Computed values

Within r²SCAN, molybdenum mononitride (MoN) [P6$_3$/mmc, no. 194] is found to have a resistivity ρ at 300 K of 18.5 uOhm cm.

strontium palladium germanide (SrPd$_2$Ge$_2$) [I4/mmm, no. 139] was studied in r²SCAN, where its resistivity ρ at 300 K equals 31.4 uOhm cm.

Within GGA-PBEsol, ZrNbW$_4$ intermetallic [F$\bar{4}$3m, no. 216] is found to have a resistivity ρ at 300 K of 15.3 uOhm cm.

Ba$_2$SrIn$_2$ intermetallic [P$\bar{3}$m1, no. 164] was studied in GGA-PBEsol (remark: doubtful), where its resistivity ρ at 300 K equals 107.1 uOhm cm.

ZnZr intermetallic [P4/nmm, no. 129] was studied in r²SCAN, where its resistivity ρ at 300 K equals 31.3 uOhm cm.

CaMgAl$_4$ intermetallic [F$\bar{4}$3m, no. 216] was studied in GGA-PBEsol, where its resistivity ρ at 300 K equals 12.4 uOhm cm.

Within GGA-PBEsol, Mg3Cu2 [P-3m1] (on the lattice of Mg3Zn2) is found to have a resistivity ρ at 300 K of 8.8 uOhm cm.

Within r²SCAN, TaNiCu intermetallic [P$\bar{6}$m2, no. 187] is found to have a resistivity ρ at 300 K of 27.7 uOhm cm.

Within GGA-PBEsol, YZr2N3 [I4/mmm] is found to have a resistivity ρ at 300 K of 17.6 uOhm cm.

hafnium rhenium silicide (HfReSi) [P$\bar{6}$2m, no. 189] (on the lattice of TaReSi) was studied in GGA-PBEsol, where its resistivity ρ at 300 K equals 38.4 uOhm cm.

zirconium molybdenum carbide (ZrMoC) [P31m, no. 157] (on the lattice of TiMoC) was studied in r²SCAN, where its resistivity ρ at 300 K equals 77.0 uOhm cm.

TiMo$_2$Ru intermetallic [I4/mmm, no. 139] (on the lattice of TiTa2Ru) was studied in GGA-PBEsol, where its resistivity ρ at 300 K equals 35.3 uOhm cm.

Experiment gives Mo0.6Ta0.4 (alloy, Im-3m) a resistivity of 21.2 μΩ cm (273 K, dc four-probe). Within r²SCAN, Ta$_2$Mo$_3$ intermetallic [I4/mmm, no. 139] is found to have a resistivity ρ at 300 K of 5.7 uOhm cm.

Lu$_2$SiSe [R$\bar{3}$m, no. 166] was studied in GGA-PBEsol, where its resistivity ρ at 300 K equals 26.5 uOhm cm.

Within r²SCAN, Ti$_2$Nb$_3$ intermetallic [R$\bar{3}$m, no. 166] (remark: doubtful) is found to have a resistivity ρ at 300 K of 67.9 uOhm cm.

W$_7$Cu intermetallic [C2/m, no. 12] (on the lattice of W7Ag) was studied in GGA-PBEsol, where its resistivity ρ at 300 K equals 17.5 uOhm cm.